Experimentally, NbAs (I41md) has a band gap of 0 eV (metallic, no gap). With LAK, we obtain for niobium monoarsenide (I41md) a calculated band gap of 0.00 eV.
With DFT-PBEsol, we obtain for VSi4C5 (P3m1) a calculated band gap of 0.00 eV.
Experimentally, unstrained La2O3 (P-3m1) has an electronic permittivity of 4 (from refractive index squared) and a refractive index of 2.03 (at 589 nm). Calculations on hexagonal La2O3 (P-3m1) (-3% biaxial strain in the (11-20) plane) with DFT-PBE yield a mean electronic relative permittivity of 4.900 and a long-wavelength refractive index (mean over directions) of 2.214.
With DFT-PBE, we obtain for Ba2ZrTiO6 (P4/mmm) (-0.5% biaxial strain in the (110) plane) an energy relative to the unstrained cell of 0.820 meV/atom and a mean in-plane stress, positive in tension of -1.635 GPa.
With HSEsol, we obtain for an ultrathin sheet of ordered MoS0.5Se1.5 (+2% uniaxial strain in its plane, at right angles to a shortest lattice vector) a calculated smallest direct gap of 2.045 eV.
With DFT-HSE06, we obtain for Sr3VO4 (Pm-3m) a calculated band gap of 3.91 eV.
Calculations on Sb4AlP5 (R3m) with HSEsol yield a calculated smallest direct gap of 1.038 eV.
Experimentally, MgSiO3 (enstatite, Pbca) has a formation enthalpy of -1547.8 kJ/mol, or -3.2084 eV/atom (298 K). Calculations on MgSiO3 (R32) with DFT-PBE yield a formation energy of -2.58 eV per atom.
With DFT-PBE, we obtain for MoFeB (Fmmm) a magnetic moment of 0.00 μB per atom.
With DFT-PBE, we obtain for CaMgF4 (Cmmm) (+2.4% uniaxial strain along [100]) a lattice constant a of 7.145 Å, a lattice constant b of 7.130 Å, a lattice constant c of 3.287 Å, a density of 2.784 g/cm³, a mean distance to the nearest neighbour of 2.081 Å and a shortest distance from Ca to its first shell of neighbours of 2.262 Å.
With DFT-PBE, we obtain for NiCuAl (F-43m) a volume of 14.4 Å³ per atom.
Calculations on Ta2Nb2CuAgAl10 (I4/mmm) (+2% biaxial strain in the (001) plane) with PET-MAD-S 1.6 (machine-learned potential) yield an energy relative to the unstrained cell of 11.43 meV/atom and a mean in-plane stress, positive in tension of 5.641 GPa.
With DFT-PBEsol, we obtain for Ba6SiGeO10 (I-42m) (-1% biaxial strain in the (110) plane) a calculated smallest direct gap of 3.102 eV.
With MACE-MPA-0 (machine-learned potential), we obtain for Ga2Al3P2As3 (R3m) (remark: without LO-TO splitting) a highest zone-center phonon of 408 cm⁻¹.
With DFT-PBE, we obtain for Sr2ScS3F (I4mm) (at 4.5 GPa) a volume of 22.9 Å³ per atom.
Calculations on In5Al2PAs6 (Imm2) (-1% biaxial strain in the (001) plane) with DFT-PBEsol (remark: doubtful: the gap is so narrow that the bands may be inverted) yield an electron effective mass of 0.02 electron masses.
With DFT-PBEsol, we obtain for PtFe (Pm-3m) (on the lattice of MnFe) a mean distance to the nearest neighbour of 2.401 Å and a mean distance from the Pt site to its 8 nearest neighbours of 2.401 Å.
With MACE-MPA-0 (machine-learned potential), we obtain for MgTeO4 (Cmcm) (remark: without LO-TO splitting) a highest zone-center phonon of 816 cm⁻¹.
With DFT-PBEsol, we obtain for HfZr3C4 (P4/mmm) (-1% biaxial strain in the (001) plane) a density of states within about 0.2 eV of the Fermi level of 0.142 states/eV per atom, an energy relative to the unstrained cell of 4.693 meV/atom and a mean in-plane stress, positive in tension of -6.049 GPa.
With GFN1-xTB (tight binding), we obtain for ordered WS0.5Se1.5 (P3m1) (+1.5% biaxial strain in the (0001) plane) a calculated smallest direct gap of 1.452 eV.
Calculations on magnesium dihydride (Imma) (started as Imma) with DFT-PBE yield an energy relative to the rutile structure of 110.0 meV/atom.
With SevenNet-0 (machine-learned potential), we obtain for TiPt3Si3Ge (Pm) (remark: doubtful: it relaxed to a cell whose proportions differ from the given one's by over 8%) a volume of 15.9 Å³ per atom.
Calculations on InLi7O4 (C2/m) with DFT-PBE yield a formation energy of -1.41 eV per atom.
Calculations on lutetium oxide chloride (P4/nmm) with DFT (LDA) yield a density of 8.301 g/cm³, a mean distance to the nearest neighbour of 2.419 Å, a lattice constant a of 3.764 Å, a lattice constant c of 6.394 Å and a mean distance from the Lu site to its 4 nearest neighbours of 2.176 Å.